Task: estimate the DFT-LDA result for Ba4SbTe2Br (I4/mmm).
Answer: mh* (harmonic average over directions) 0.358 m_e

Task: estimate the r2SCAN meta-GGA result for Sn_Si (site 1 of 4) in Ge5Si7 (P-4m2) (1 of 28 replaced).
Answer: substitution energy 0.4 eV

Q: What does SCAN give for KCO2H (Cmcm) (remark: doubtful: it includes the strain energy of another functional's geometry)?
A: The ΔEf is -1.4 eV/atom.
Measurements on it find a formation enthalpy of -679.7 kJ/mol (298.15 K, critically evaluated thermochemical data).

Task: estimate the DFT-LDA result for a (110) slab of Al4V5 (I4/mmm) (film 18.4 angstroms in thickness) (remark: doubtful: it includes the strain energy of another functional's geometry).
Answer: surface energy 2.0 J m-2

Task: estimate the SOGGA result for a (100) slab of GaInAg2Se2Te2 (C2) (film 15.6 angstroms in thickness).
Answer: conduction band minimum below the vacuum level 5.0 eV

Task: estimate the r2SCAN meta-GGA result for a (110) slab of CoFeTaTi (F-43m) (film 6.3 angstroms in thickness) (remark: doubtful).
Answer: DOS within ~0.2 eV of EF 0.731 states/eV per atom, spin polarization P close to the Fermi level -12.56 % and highest spin moment of any atom 1.692 μ_B

Task: estimate the r²SCAN+rVV10 result for Fe_Ta (site 3 of 3) in alpha-Ta5Si3 (I4/mcm) (Fe doping level: 10%).
Answer: DOS within ~0.4 eV of EF 0.365 states/eV per atom, spin polarization P close to the Fermi level 0.01 %, net spin magnetic moment per cell 3.279 μ_B and highest spin moment of any atom 2.966 μ_B

Task: estimate the TM result for a (111) slab of Cu2P (Fm-3m) (film 12.5 angstroms in thickness) (remark: doubtful: it includes the strain energy of another functional's geometry).
Answer: surface energy 0.9 J m-2

Q: What does DFT (PBEsol) give for the (100) surface of NdIr2Ge2 (P4/nmm) (4.2 Å film)?
A: The theoretical bandgap energy is 0.0 eV.

Task: estimate the vdW-DF-C09 result for KSrBr3 (Cmcm).
Answer: mh* (harmonic average over directions) 1.259 m_e

Task: estimate the r2SCAN meta-GGA result for a (010) slab of AlCuNi (Cmcm) (film 11.7 angstroms in thickness) (remark: doubtful).
Answer: DOS within ~0.2 eV of EF 0.498 states/eV per atom

Task: estimate the r²SCAN+SOC result for a (001) slab of SnPt8 (I4/mmm) (film 5.9 angstroms in thickness) (remark: doubtful: it includes the strain energy of another functional's geometry).
Answer: surface energy 1.8 J m-2

Q: What does HSE06 hybrid DFT give for Pb_Ti in hexagonal TiZnO3 (1 of 8 replaced)?
A: The substitution energy is 8.1 eV.

Q: What does r2SCAN meta-GGA give for Mn_Pt⁰ (4-fold site) in Al4Pt3MnY2 (P-4m2) (30-atom supercell, elemental reference states)?
A: The energy of formation is 2.4 eV.

Q: What does DFT (PBEsol) give for C_B in Rh6Fe2B (Fm-3m) (1 of 4 replaced)?
A: The a is 7.726 Å, the mean dopant–neighbour distance over the 6 closest atoms is 1.977 Å and the change in cell volume per atom is -0.178 %.

Q: What does DFT (PBEsol) give for a (110) slab of Rh3MnZr4 (P4/mmm) (film 4.6 angstroms in thickness) (remark: doubtful)?
A: The DOS within ~0.2 eV of EF is 0.883 states/eV per atom.

Q: What does SOGGA give for Nb substituting for V (site 1 of 4) in V2O3F3 (P1) (1 in 12) (remark: doubtful: it includes the strain energy of another functional's geometry)?
A: The substitution energy is -1.1 eV.

Q: What does optB88-vdW give for the (101) surface of TaSn2 (I4/mcm) (6.5 Å film) (remark: doubtful: it includes the strain energy of another functional's geometry)?
A: The surface energy is 1.0 J m-2.

Q: What does HSE12 give for Sr_Ba in MnBaCO3F2 (P6_3/m) (1 of 6 replaced)?
A: The theoretical widest band gap in the vicinity of the Fermi level is 6.170 eV, the theoretical energy of the lowest unoccupied state relative to the highest occupied state is 6.170 eV, the net spin magnetic moment per cell is 30 μ_B and the highest spin moment of any atom is 4.368 μ_B.

Task: estimate the rVV10 result for neutral antisite vanadium on the Hf sublattice in VHfS4 (P-3m1) (36-atom supercell, elemental reference states).
Answer: energy of formation 2.3 eV

Task: estimate the DFT (PBEsol) result for LaGaTeS (Pm).
Answer: volume per atom 25 Å3/atom

Q: What does vdW-DF3-opt2 give for Au2Cu2AlIn3Te8 (C2) (remark: doubtful: it includes the strain energy of another functional's geometry)?
A: The ΔEf is -0.2 eV/atom.

Q: What does SOGGA give for a (10-10) slab of In6Ag3Sr2 (P-62m) (film 21.9 angstroms in thickness) (remark: doubtful: it includes the strain energy of another functional's geometry)?
A: The surface energy is 0.8 J m-2.

Task: estimate the DFT-LDA result for Nb2Te (P4/nmm).
Answer: DOS within ~0.2 eV of EF 0.763 states/eV per atom

Task: estimate the r²SCAN+SOC result for Al_Ge (4-fold site) in SnPd4Ca2Ge3 (C222) (1 of 9 replaced).
Answer: DOS within ~0.4 eV of EF 0.437 states/eV per atom

Task: estimate the SOGGA11 result for Y3Pt2Si3 (Cmcm).
Answer: DOS within ~0.4 eV of EF 0.353 states/eV per atom

Task: estimate the r²SCAN+D3(BJ)-ATM result for Bi2Ga2Pt4Zr3Hf (C2).
Answer: mh* (harmonic average over directions) 0.424 m_e and Zr2Pt2GaBi–Hf2Pt2GaBi mixing energy (I-42d endmembers as reference) -0.374 meV atom⁻¹

Task: estimate the DFT (PBEsol) result for a (100) slab of Cu2PdHf2 (P4/mbm) (film 3.4 angstroms in thickness) (remark: doubtful).
Answer: DOS within ~0.2 eV of EF 0.989 states/eV per atom

Task: estimate the DFT (PBEsol) result for the (10-10) surface of TaWCo4 (P-3m1) (4.0 Å film).
Answer: DOS within ~0.2 eV of EF 1.280 states/eV per atom, spin polarization P close to the Fermi level -14.78 % and highest spin moment of any atom 0.919 μ_B

Task: estimate the DFT (PBEsol) result for Al3Ag (Pmmn).
Answer: theoretical bandgap energy 0.0 eV

Task: estimate the r2SCAN meta-GGA result for Sr2NiO4 (I4/mmm).
Answer: magnetic moment per atom 0.1 μ_B/atom

Q: What does r²SCAN+SOC give for V_Mg⁰ in Al2MgSe4 (P-42m) (28-site supercell)?
A: The net spin magnetic moment per cell is 1.989 μ_B, the highest spin moment of any atom is 0.288 μ_B and the highest atom-resolved orbital moment mL in absolute value is 0.008 μ_B.